Calculated properties

- monoclinic ZnHgCd4Se3Te3 in Cm, no. 8: r2SCAN theoretical VBM–CBM gap 0.52 eV
- cubic NaO3I in P213, no. 198: PBE+D4 average volume per atom 16.1 A^3/atom; vs observed: NaO3I (Pna21): volume = 14.94 Å³/atom (diffraction)
- monoclinic GaAl5Sb6 in Cm, no. 8, (010) slab, 19.8 Å thick: SevenNet-l3i5 (machine-learned potential) surface energy γ 0.48 J m-2
- monoclinic InGa2P2As in Cm, no. 8, neutral vacant gallium site, simulation box of 30 atoms: PBEsol+D3(BJ) theoretical maximum bandgap in the neighbourhood of the Fermi energy 0.807 eV, theoretical HOMO-LUMO gap 0.000 eV
- trigonal TlKBr2 in P-3m1, no. 164, (11-20) slab, 9.0 Å thick: PBE EA 2.26 eV
- NaLiS2 in C2/m, (010) surface, 9.2 Å film: PBE (remark: doubtful: it includes the strain energy of another functional's geometry) surface energy γ 0.37 J m-2
- monoclinic In5P3As2 in Cm, no. 8, tin dopant on a phosphorus site (site 1 of 3), with 11.1% tin: PBE+D3(BJ) theoretical HOMO-LUMO gap 0.000 eV
- trigonal GaBN2 in P3m1, no. 156: PBEsol static ε_r 10.5
- antifluorite magnesium germanide, (311) slab, 17.3 Å thick: HSEsol VBM depth below vacuum 4.02 eV
- monoclinic TaZr2HfS8 in P2, no. 3, nanosheet, 1-layer slab: PBE+D3(BJ) density of states within about 0.2 eV of the Fermi energy 0.346 states/eV per atom
- cubic Al4AsP3 in P-43m, no. 215: GW (G0W0@PBE) theoretical VBM–CBM gap 1.92 eV
- silicon nitride, film, in (0001) orientation,, thickness of about 7 Å, with substitution of the outermost N by As: HSE06@PBE EA 3.91 eV
- ZrTiPd2Si4 in Pm, neutral Zr-on-Pd antisite (7-fold site), 32-atom cell: r2SCAN density of states within about 0.4 eV of the Fermi energy 0.458 states/eV per atom
- cubic CoScTe in F-43m, no. 216, (110) slab, 6.4 Å thick: PBEsol work function Φ 3.62 eV
- rhombohedral GeSb2Se2Te2 in R-3m, no. 166: LAK (remark: doubtful: the average over energy may be far from the value at the Fermi level itself, and can even change the other way) density of states within about 0.4 eV of the Fermi energy 0.269 states/eV per atom
- orthorhombic NbTaSb2 in Imm2, no. 44, (010) slab, 3.7 Å thick: PBE (remark: doubtful: it includes the strain energy of another functional's geometry) surface energy γ 1.22 J m-2